Simulation summary

Compound & Symmetry & System & measured & Functional & Remark & Enthalpy of formation [eV/atom] \\
\hline
TaTi4C5 & I4/m & - & - & HSE06 & doubtful: it includes the strain energy of another functional's geometry & -1.02 \\
K$_{2}$MnI$_{6}$ & Fm$\bar{3}$m & - & - & LDA & doubtful: it includes the strain energy of another functional's geometry & -1.06 \\
Cd$_{3}$MgZn$_{2}$Se$_{5}$Te & Cm & - & - & HSE06 & - & -0.85 \\
TiCoSi & P2$_{1}$/m & - & - & PET-OMat-S (machine-learned potential) & - & -0.80 \\
Ge$_{2}$Mg$_{2}$SeS$_{2}$Te & Cm & - & - & r2SCAN & - & -0.73 \\
Hf$_{2}$TiSe$_{6}$ & P$\bar{3}$1m & 2D sheet, 1L & - & r2SCAN+rVV10 & doubtful: it includes the strain energy of another functional's geometry & -1.38 \\
Cr$_{2}$ZrS$_{4}$ & C2/m & - & - & PBEsol & - & -1.01 \\
Mg$_{3}$Au$_{2}$Zn$_{2}$ & Cmmm & - & - & r2SCAN & - & -0.34 \\
Hf$_{2}$AuSi$_{2}$ & P4/mbm & - & - & r2SCAN & - & -0.65 \\
TaNiTe2 & Pmna & sheet, 1 layer & - & r2SCAN+D3(BJ) & - & -0.32 \\
Zr$_{3}$AlC & Cmcm & - & - & r2SCAN & - & -0.71 \\
NaAcPo2 & R-3m & - & - & SCAN & doubtful: it includes the strain energy of another functional's geometry & -1.22 \\
Hf5RuZn4 & P4/mmm & - & - & WC & - & -0.32 \\
SrMg$_{2}$PtIn & I4mm & - & - & WC & doubtful: it includes the strain energy of another functional's geometry & -0.53 \\
Nb$_{4}$WMo$_{5}$ & P4/mmm & - & - & PBEsol & - & -0.11 \\
Sn2Se3Te & Pmn21 & sheet, 1 layer & - & LDA & doubtful: it includes the strain energy of another functional's geometry & -0.18 \\
BaSr$_{3}$Ni$_{2}$H$_{8}$ & Amm2 & - & - & PBEsol & - & -0.39 \\
Ta$_{7}$VCr$_{2}$Rh$_{2}$ & Cm & - & - & OFR2 & doubtful: it includes the strain energy of another functional's geometry & -0.15 \\
SrIn$_{5}$ & P6/mmm & - & - & OFR2 & doubtful: it includes the strain energy of another functional's geometry & -0.28 \\
BaSrSi & Pnma & - & - & optB88-vdW & doubtful: it includes the strain energy of another functional's geometry & -0.56 \\
Zr4NS & I41md & - & - & MACE-MPA-0 (machine-learned potential) & - & -1.09 \\
CrTi$_{2}$MoN$_{4}$ & P3m1 & - & - & LDA & doubtful: it includes the strain energy of another functional's geometry & -1.41 \\
La$_{2}$SeS$_{3}$ & Pc & - & - & MS1 & doubtful: it includes the strain energy of another functional's geometry & -1.96 \\
BaAgCrTe$_{3}$ & P2$_{1}$/m & - & - & MACE-MPA-0 (machine-learned potential) & - & -0.68 \\
Y$_{3}$ScAl$_{4}$ & P4/mmm & - & - & mBEEF & doubtful: it includes the strain energy of another functional's geometry & -0.45 \\
MgCdZnSe$_{3}$ & Imm2 & - & - & PET-OMat-S (machine-learned potential) & - & -0.85 \\
Rh$_{2}$Co$_{5}$RuNi$_{4}$ & Cm & - & - & PBEsol & doubtful: it relaxed to a cell whose proportions differ from the given one's by over 8% & 0.07 \\
InAlS$_{2}$Se & Cmc2$_{1}$ & - & - & r2SCAN+D3(BJ) & - & -0.99 \\
Ga$_{2}$Al$_{5}$N$_{7}$ & C2/m & - & - & r2SCAN+D3(BJ)+SOC & - & -1.15 \\
LiFeHf$_{2}$O$_{6}$ & R3 & - & - & HSE06 & doubtful: two programs disagree under PBEsol & -2.84 \\
MnFe$_{7}$ & Cmmm & - & - & SevenNet-l3i5 (machine-learned potential) & - & -0.03 \\
La$_{2}$Sb & I4/mmm & - & formation enthalpy -293.8 kJ/mol (300 K, direct-reaction isoperibol calorimetry) & PBEsol & - & -0.93 \\